| Formula | Case | Method | Theoretical Eg (direct) [eV] | expt. |
|---|---|---|---|---|
| NiAs-type MgTe | biaxial ε∥ = +0.5%, (0001) plane | DFT-HSE06 | 2.575 | unstrained MgTe (F-43m): band gap 3.67 eV (2 K) |